First-principles data

GGA-PBEsol run on WMo2Si6 (space group C222), +2% uniaxial strain along [100], other dimensions held (remark: without LO-TO splitting) finished: top zone-centre optical mode = 416 cm^-1
GGA-PBEsol run on CuCoPtNi (space group Pmmm) finished: formation energy = 0.01 eV atom⁻¹
PET-MAD-S 1.6 (machine-learned potential) run on monoclinic Sr2ZnWO6, +1.5% uniaxial strain along [010] finished: volume = 12.6 Å^3/atom; vs expt.: unstrained Sr2ZnWO6 (P21/c): volume 12.52 Å³/atom (diffraction)
revPBE+D3(BJ) run on CdI2-type SnSe2, +0.75% uniaxial strain along [11-20] finished: lowest Γ-point phonon frequency excluding acoustic modes (imaginary reported as negative) = 135.1 cm^-1